NaCo2(SO3)2(OH)·H2O (P-1): calculated and measured properties

### Volume
| source | value | notes |
|---|---|---|
| r2SCAN+U+rVV10 | 10.89 Å³/atom | calculated |
| lab | 11.29 Å³/atom | 293 K, diffraction |